| crystal | space group | system | observed | functional | remark | result |
|---|---|---|---|---|---|---|
| AlGaNiCu | P4mm | - | - | SevenNet-l3i5 (machine-learned potential) | doubtful: it relaxed to a cell whose proportions differ from the given one's by over 8% | lowest ω_opt(Γ) (< 0 if imaginary) 98.70 cm⁻¹ |
| Ga3AlP2N2 | I4/mmm | - | - | r²SCAN | - | mean density of states in a window of roughly ±0.4 eV centred on E_F 0.305 states/eV per atom; maximum phonon frequency at Γ (simulation cell) 438.9 cm⁻¹ |
| Mg3CaH4N4 | P2 | - | - | HSE | - | calculated band gap E_g 3.5 eV |
| In2CF2 | P-3m1 | - | - | HSE | - | calculated band gap E_g 0.4 eV |
| MoMnIrSi | Imm2 | - | - | r²SCAN+rVV10 | doubtful | average volume per atom 13 Å3/atom |
| Sc2NS | P63/mmc | - | - | GGA-PBEsol | - | compression modulus 152 GPa |
| theta-alumina | - | +2% biaxial strain in (001), no Poisson relaxation | unstrained Al2O3 (phase not stated): static permittivity = 9.9 (ceramic, at 1 MHz) | r²SCAN | - | static dielectric constant 9 |
| GaRaO6I | P312 | - | - | r²SCAN+D4 | - | effective mass of electrons 0.50 m_0 |
| Cu2Sc2Ba3O5S2 | I4/mmm | - | band gap = 3.24 eV (powder, diffuse reflectance) | evGW@r²SCAN | - | calculated minimum direct band gap 3.186 eV |
| YSmO2Br2 | Imma | +1% biaxial strain in (001), no Poisson relaxation | - | rVV10 | - | average nearest-neighbor distance ⟨d_NN⟩ 2.586 Å; min. Sm–1NN distance 2.332 Å; longest center-to-vertex distance in the Sm coordination polyhedron 2.332 Å |
| AlCuPdRh | F-43m | +3% equibiaxial strain in (111) | - | HSE | - | average volume per atom 14 Å3/atom |
| Zr2TiRh | P4/mmm | - | - | GGA-PBEsol | - | formation energy per atom -0.4 eV atom⁻¹ |